How well do first-principles methods describe KAg5S3 (P-62c)?

### Volume
| source | value | notes |
|---|---|---|
| r²SCAN | 22.69 Å³/atom | calculated |
| experiment | 22.18 Å³/atom | 183 K, diffraction |
| experiment | 22.28 Å³/atom | 296 K, diffraction |